First-principles data

With PET-OMat-S (machine-learned potential), we obtain for Al₆Ni₃PtRu₂ (Cm, #8) a transverse speed of sound in a polycrystal of 3.080 km/s and an elastic Debye temperature of 436.4 K.

Calculations on the (110) surface of NbN (I41md) (6.1 Å film) with hybrid DFT (HSE06) yield an ionization potential of 3.1 eV.

With DFT (PBEsol), we obtain for zinc on the gallium site in ordered In₀.₅Ga₀.₅Bi (P4̄m2, #115) (x_Zn = 12.5%) a lattice constant a of 4.766 Å, a lattice constant c of 4.810 Å, a mean distance from the doped site to its 12 nearest neighbours of 3.374 Å and a change in volume per atom of -0.403 %.

Calculations on HfZrTi2W8 (P3m1) with r2SCAN+rVV10 yield a density of states within about 0.4 eV of the Fermi level of 0.502 states/eV per atom.

With DFT (PBEsol), we obtain for the (100) surface plane of lithium metagermanate (Cmc2₁, #36) (14.4 Å thin film) a mean distance to the nearest neighbour of 1.800 Å, a distance between the film's outermost nuclei of 12.71 Å and a shortest distance between two atoms of 1.716 Å.

Calculations on AsLi₈O₁₂SbV₂ (C2, #5) with AM05+U (remark: not the ground state; doubtful: it includes the strain energy of another functional's geometry) yield an energy of mixing from Li4SbVO6 and Li4AsVO6 in the C2 structure of -59.36 meV/atom.

Calculations on ordered Sc₀.₂₅In₀.₅Al₀.₂₅N (P4̄2m, #111) with DFT (PBE) yield a lattice constant a of 4.872 Å and a lattice constant c of 4.773 Å.

With DFT (PBEsol), we obtain for cementite-type PPd₃ a theoretical band gap of 0.0 eV. As measured, it has a band gap of 0 eV (Fe3C type, oP16, a metal, no gap).

With DFT (r2SCAN), we obtain for an atomically thin sheet of alpha-molybdenum(VI) oxide (2-layer slab) a theoretical smallest direct gap of 2.897 eV. As measured, MoO3 (orthorhombic alpha-MoO3, Pnma) has a smallest direct gap of 3.2 eV (nanostructure, diffuse reflectance spectroscopy).

Calculations on As₂B₁₁Si (C2/m, #12) (pair in the close arrangement) with RPBE (remark: doubtful: it includes the strain energy of another functional's geometry) yield an interaction energy of the pair (negative for attraction) of 0.651 eV.

Calculations on the (100) surface plane of orthorhombic nickel germanide (8.0 Å thin film) with DFT-LDA yield a surface energy of 2.3 J/m2.

Calculations on ordered Cd₀.₄Zn₀.₆S₀.₈Se₀.₂ (R3m, #160) with HSE06+D4 yield a theoretical widest gap near the Fermi level of 2.163 eV and a theoretical gap between filled and empty levels of 2.163 eV.